DFT results

Within PBEsol, 15R-silicon carbide (remark: doubtful: the k-mesh, or the interpolation on it, may be too coarse) is found to have an average lattice thermal conductivity at 300 K of 383.1 W/(m·K), a c-axis lattice thermal conductivity at 300 K of 314.4 W/(m·K) and a Tr(κ_L)/3 at 300 K with zero isotopic mass variance of 431.4 W/(m·K). Measurements on SiC (4H, P63mc) find a thermal conductivity of 4.9 W/(cm K), or 490 W/(m K) (300 K). Measurements on SiC (6H, P63mc) find a thermal conductivity of 273 W/(m K) (single crystal, along c, 300 K, semi-insulating). GaBP2 in P-4m2 was studied in PET-MAD-S 1.6 (machine-learned potential), where its average lattice thermal conductivity at 300 K equals 95.01 W/(m·K), its κ_L (⊥ c, 300 K) equals 108.4 W/(m·K), its c-axis lattice thermal conductivity at 300 K equals 68.18 W/(m·K) and its Tr(κ_L)/3 at 300 K with zero isotopic mass variance equals 103.5 W/(m·K). tetragonal Ga2AlN3 in I-4m2 was studied in PET-MAD-S 1.6 (machine-learned potential), where its average lattice thermal conductivity at 300 K equals 119.5 W/(m·K), its κ_L (⊥ c, 300 K) equals 134.0 W/(m·K) and its Tr(κ_L)/3 at 300 K with zero isotopic mass variance equals 131.6 W/(m·K). Within PET-OMat-S (machine-learned potential), spinel cadmium aluminate is found to have an average lattice thermal conductivity at 300 K of 8.855 W/(m·K) and a Tr(κ_L)/3 at 300 K with zero isotopic mass variance of 8.957 W/(m·K). GaF3 in R-3c was studied in PET-OMAD-S (machine-learned potential), where its average lattice thermal conductivity at 300 K equals 8.660 W/(m·K), its κ_L (⊥ c, 300 K) equals 7.462 W/(m·K), its c-axis lattice thermal conductivity at 300 K equals 11.05 W/(m·K) and its Tr(κ_L)/3 at 300 K with zero isotopic mass variance equals 8.681 W/(m·K). CaZn2As2 in P-3m1 was studied in PET-MAD-S 1.6 (machine-learned potential), where its average lattice thermal conductivity at 300 K equals 4.387 W/(m·K), its κ_L (⊥ c, 300 K) equals 4.910 W/(m·K), its c-axis lattice thermal conductivity at 300 K equals 3.341 W/(m·K) and its Tr(κ_L)/3 at 300 K with zero isotopic mass variance equals 4.435 W/(m·K). cadmium telluride was studied in PET-OMAD-S (machine-learned potential), where its average lattice thermal conductivity at 300 K equals 6.907 W/(m·K) and its Tr(κ_L)/3 at 300 K with zero isotopic mass variance equals 7.076 W/(m·K). Experiment gives it a thermal conductivity of 6.3 W/(m K). Within PET-OMat-S (machine-learned potential), trigonal ordered Ga0.5Al0.5N in P3m1 is found to have an average lattice thermal conductivity at 300 K of 123.1 W/(m·K), a κ_L (⊥ c, 300 K) of 149.0 W/(m·K), a c-axis lattice thermal conductivity at 300 K of 71.41 W/(m·K) and a Tr(κ_L)/3 at 300 K with zero isotopic mass variance of 131.6 W/(m·K). rocksalt magnesium sulfide in Fm-3m was studied in PET-OMat-S (machine-learned potential), where its average lattice thermal conductivity at 300 K equals 14.85 W/(m·K) and its Tr(κ_L)/3 at 300 K with zero isotopic mass variance equals 15.50 W/(m·K). ScCuS2 in P3m1 was studied in PET-MAD-S 1.6 (machine-learned potential), where its average lattice thermal conductivity at 300 K equals 4.395 W/(m·K), its κ_L (⊥ c, 300 K) equals 4.776 W/(m·K), its c-axis lattice thermal conductivity at 300 K equals 3.632 W/(m·K) and its Tr(κ_L)/3 at 300 K with zero isotopic mass variance equals 4.416 W/(m·K). tetragonal GeS2 in I-42d was studied in PET-OMat-S (machine-learned potential), where its average lattice thermal conductivity at 300 K equals 6.017 W/(m·K), its κ_L (⊥ c, 300 K) equals 5.603 W/(m·K), its c-axis lattice thermal conductivity at 300 K equals 6.845 W/(m·K) and its Tr(κ_L)/3 at 300 K with zero isotopic mass variance equals 6.151 W/(m·K). Li4SeS in R-3m (2 + 2 superlattice) was studied in PET-OMat-S (machine-learned potential), where its average lattice thermal conductivity at 300 K equals 5.677 W/(m·K), its κ_L (⊥ c, 300 K) equals 6.710 W/(m·K), its c-axis lattice thermal conductivity at 300 K equals 3.611 W/(m·K) and its Tr(κ_L)/3 at 300 K with zero isotopic mass variance equals 5.919 W/(m·K). Within PBEsol, cubic KAlSi in F-43m (remark: doubtful) is found to have an average lattice thermal conductivity at 300 K of 3.797 W/(m·K) and a Tr(κ_L)/3 at 300 K with zero isotopic mass variance of 3.806 W/(m·K). Within PET-OMat-S (machine-learned potential), tetragonal MgZn2O3 in I4/mmm (-2.25% [001] uniaxial strain) is found to have an average lattice thermal conductivity at 300 K of 8.438 W/(m·K), a κ_L (⊥ c, 300 K) of 8.595 W/(m·K) and a Tr(κ_L)/3 at 300 K with zero isotopic mass variance of 8.516 W/(m·K). antifluorite beryllium carbide was studied in PET-OMat-S (machine-learned potential), where its average lattice thermal conductivity at 300 K equals 107.3 W/(m·K) and its Tr(κ_L)/3 at 300 K with zero isotopic mass variance equals 108.8 W/(m·K). Measurements on it find a thermal conductivity of 21 W/(m K) (cubic, 293 K). Within PET-OMat-S (machine-learned potential), rhombohedral ordered Sc0.5Al0.5N in R-3m is found to have an average lattice thermal conductivity at 300 K of 16.42 W/(m·K), a κ_L (⊥ c, 300 K) of 17.16 W/(m·K), a c-axis lattice thermal conductivity at 300 K of 14.92 W/(m·K) and a Tr(κ_L)/3 at 300 K with zero isotopic mass variance of 16.42 W/(m·K). Within PBEsol, beta-cristobalite silica in I-42d (remark: doubtful) is found to have an average lattice thermal conductivity at 300 K of 10.45 W/(m·K), a κ_L (⊥ c, 300 K) of 10.84 W/(m·K), a c-axis lattice thermal conductivity at 300 K of 9.671 W/(m·K) and a Tr(κ_L)/3 at 300 K with zero isotopic mass variance of 10.46 W/(m·K). As measured, SiO2 (P3121) has a thermal conductivity of 10.4 W/(m K) (single crystal, along c, 300 K, TPRC recommended value from compiled measurements). As measured, SiO2 (amorphous, fused silica) has a thermal conductivity of 1.4 W/(m K) (bulk). As measured, SiO2 (low quartz, P3121) has a thermal conductivity of 6.5 W/(m K) (single crystal, in the basal plane, 298 K). geikielite (magnesium titanate) in R-3 was studied in PET-OMat-S (machine-learned potential), where its average lattice thermal conductivity at 300 K equals 8.909 W/(m·K), its κ_L (⊥ c, 300 K) equals 9.119 W/(m·K), its c-axis lattice thermal conductivity at 300 K equals 8.488 W/(m·K) and its Tr(κ_L)/3 at 300 K with zero isotopic mass variance equals 8.990 W/(m·K). In the lab, it shows a thermal conductivity of 6.7 W/(m K) (ceramic, 298 K, 1.7% porosity) and a thermal conductivity of 7.53 W/(m K) (commercial dielectric ceramic grade). tetragonal B2AlN3 in I-4m2 was studied in PET-MAD-S 1.6 (machine-learned potential), where its average lattice thermal conductivity at 300 K equals 200.3 W/(m·K), its κ_L (⊥ c, 300 K) equals 231.2 W/(m·K) and its Tr(κ_L)/3 at 300 K with zero isotopic mass variance equals 215.3 W/(m·K). delafossite copper aluminum oxide in R-3m (-0.75% [11-20] uniaxial strain) was studied in PET-OMAD-S (machine-learned potential), where its average lattice thermal conductivity at 300 K equals 48.75 W/(m·K), its κ_L (⊥ c, 300 K) equals 46.04 W/(m·K), its c-axis lattice thermal conductivity at 300 K equals 54.18 W/(m·K) and its Tr(κ_L)/3 at 300 K with zero isotopic mass variance equals 49.34 W/(m·K). When unstrained CuAlO2 (delafossite, R-3m) is measured, the thermal conductivity is 3.5 W/(m K) (298 K). Within PET-MAD-S 1.6 (machine-learned potential), α-lithium aluminate (under 3 GPa pressure) is found to have an average lattice thermal conductivity at 300 K of 29.43 W/(m·K), a κ_L (⊥ c, 300 K) of 37.77 W/(m·K), a c-axis lattice thermal conductivity at 300 K of 12.74 W/(m·K) and a Tr(κ_L)/3 at 300 K with zero isotopic mass variance of 31.07 W/(m·K). Measurements on LiAlO2 (P41212) at ambient pressure find a thermal conductivity of 13.5 W/(m K) (300 K, experimental value quoted from Ortiz et al.). Within PET-MAD-S 1.6+D3(BJ) (machine-learned potential), trigonal ordered Mg0.5Zn0.5Se in P3m1 (+1% (0001) biaxial strain) is found to have an average lattice thermal conductivity at 300 K of 14.68 W/(m·K), a κ_L (⊥ c, 300 K) of 15.41 W/(m·K), a c-axis lattice thermal conductivity at 300 K of 13.23 W/(m·K) and a Tr(κ_L)/3 at 300 K with zero isotopic mass variance of 15.77 W/(m·K). Within PET-MAD-S 1.6 (machine-learned potential), c-boron phosphide (under 6 GPa pressure) is found to have an average lattice thermal conductivity at 300 K of 536.3 W/(m·K) and a Tr(κ_L)/3 at 300 K with zero isotopic mass variance of 596.4 W/(m·K). In the lab, BP (F-43m) at ambient pressure shows a thermal conductivity of 490 W/(m K) (295 K, time-domain thermoreflectance). Within PET-OMat-S (machine-learned potential), tetragonal ordered Sc0.5In0.5N in P4/mmm (under 12 GPa pressure) is found to have an average lattice thermal conductivity at 300 K of 23.15 W/(m·K), a κ_L (⊥ c, 300 K) of 25.31 W/(m·K), a c-axis lattice thermal conductivity at 300 K of 18.82 W/(m·K) and a Tr(κ_L)/3 at 300 K with zero isotopic mass variance of 23.18 W/(m·K). Within PBEsol, gallium phosphide is found to have an average lattice thermal conductivity at 300 K of 102.8 W/(m·K) and a Tr(κ_L)/3 at 300 K with zero isotopic mass variance of 115.2 W/(m·K). When it is measured, the thermal conductivity is 110 W/(m K) (300 K). cubic Ga3BP4 in P-43m was studied in PET-OMat-S (machine-learned potential) (remark: doubtful), where its average lattice thermal conductivity at 300 K equals 41.47 W/(m·K) and its Tr(κ_L)/3 at 300 K with zero isotopic mass variance equals 43.90 W/(m·K). Within PET-MAD-S 1.6 (machine-learned potential), trigonal GaAl2N3 in P-3m1 is found to have an average lattice thermal conductivity at 300 K of 15.99 W/(m·K), a κ_L (⊥ c, 300 K) of 16.38 W/(m·K), a c-axis lattice thermal conductivity at 300 K of 15.20 W/(m·K) and a Tr(κ_L)/3 at 300 K with zero isotopic mass variance of 16.07 W/(m·K). wurtzite beryllium telluride was studied in PET-OMAD-S (machine-learned potential), where its average lattice thermal conductivity at 300 K equals 71.24 W/(m·K), its κ_L (⊥ c, 300 K) equals 71.21 W/(m·K), its c-axis lattice thermal conductivity at 300 K equals 71.29 W/(m·K) and its Tr(κ_L)/3 at 300 K with zero isotopic mass variance equals 141.4 W/(m·K). tetragonal ordered BeSe0.5S0.5 in P-4m2 (superlattice period 2 + 2) was studied in PET-OMAD-S (machine-learned potential), where its average lattice thermal conductivity at 300 K equals 67.78 W/(m·K), its κ_L (⊥ c, 300 K) equals 78.77 W/(m·K), its c-axis lattice thermal conductivity at 300 K equals 45.81 W/(m·K) and its Tr(κ_L)/3 at 300 K with zero isotopic mass variance equals 94.22 W/(m·K). aluminum arsenide was studied in PET-OMat-S (machine-learned potential), where its average lattice thermal conductivity at 300 K equals 73.33 W/(m·K) and its Tr(κ_L)/3 at 300 K with zero isotopic mass variance equals 73.33 W/(m·K). When AlAs (F-43m) is measured, the thermal conductivity is 91 W/(m K) (zincblende, 298 K). rocksalt barium selenide in Fm-3m (-1% [110] uniaxial strain) was studied in PET-MAD-S 1.6 (machine-learned potential), where its average lattice thermal conductivity at 300 K equals 9.153 W/(m·K) and its Tr(κ_L)/3 at 300 K with zero isotopic mass variance equals 9.411 W/(m·K). Within PET-MAD-S 1.6 (machine-learned potential), zincblende zinc sulfide in F-43m is found to have an average lattice thermal conductivity at 300 K of 46.46 W/(m·K) and a Tr(κ_L)/3 at 300 K with zero isotopic mass variance of 53.91 W/(m·K). As measured, ZnS (F-43m) has a thermal conductivity of 0.26 W/(cm K) (zincblende, 300 K).